First-principles data

In₂RuSc₃ [P-3m1], ISPIN = 1 by r2SCAN -> V/N 20.0 Å³/atom
CrCsO₂ [I-42d] by r2SCAN -> formation energy from the elements -1.89 eV per atom
ZnLi₂O₂ [C2] by HSE06 -> computed smallest direct band-gap energy Eg,dir 4.28 eV, crystal density 3.81 g/cc, decomposition energy (negative if stable) 61 meV/atom
AuBaP [P6₃/mmc] by HSE06 -> computed band-gap energy 0.00 eV
KMnCl3 [Pm-3m] by r²SCAN+U+rVV10 fit to orders -> magnon bandwidth from energy mapping 18 meV, Curie-Weiss temperature from energy mapping -217 K, magnon velocity vm by energy-mapping analysis 7.9 km s⁻¹; vs observed: KMnCl3 (phase not stated): Curie-Weiss temperature = -74 K (fit between 18 and 300 C, magnetic susceptibility)
IrSmSi₃ [I4mm] by r2SCAN (remark: 4f moments left out) -> magnetic moment 0.00 μB/atom
Cr₂Ag₃F₁₂ [P-3] by r²SCAN+U -> magnetic moment 0.18 μB/atom
BaSrCoWO6 [F-43m] by r²SCAN+U -> highest magnetic moment on any atom 2.63 Bohr magnetons, magnetization 0.00 T, magnetic energy difference ΔE = E_other − EFM (lowest-energy other order) -9 meV per magnetic atom
TiCaLiF₆ [P-31c] by r2SCAN -> highest magnetic moment on any atom 0.71 Bohr magnetons, magnetization 0.10 T, magnetic energy difference ΔE = E_other − EFM (lowest-energy other order) 0.0 meV per magnetic atom
Mn2RuBe3 [P-3m1] by r2SCAN -> crystal density 6.20 g/cc, decomposition energy (negative if stable) 84 meV/atom, cohesive energy 4.27 eV per atom, DOS(EF) 0.32 per eV per atom
Ti₂CSe [P6₃/mmc] by PBE -> modulus of rigidity (G) 118 GPa, Young's modulus 285 GPa
BaSrNp2O6 [Cmmm] by r2SCAN -> crystal density 7.93 g/cc, decomposition energy (negative if stable) 49 meV/atom, cohesive energy 6.34 eV per atom
Li2AuP [Cmcm] by HSEsol -> V/N 16.3 Å³/atom
Li5NbO5 [I-4] by r²SCANh -> V/N 8.9 Å³/atom
Ni₃CoMg₄Si₄ [Pm] by r2SCAN -> V/N 14.0 Å³/atom
Cu₂BaSe₂ [I4/mmm] by HSE06 -> computed band-gap energy 1.19 eV; vs observed: Cu2BaSe2 (Pnma): band gap = 1.8 eV (powder, 295 K, diffuse reflectance)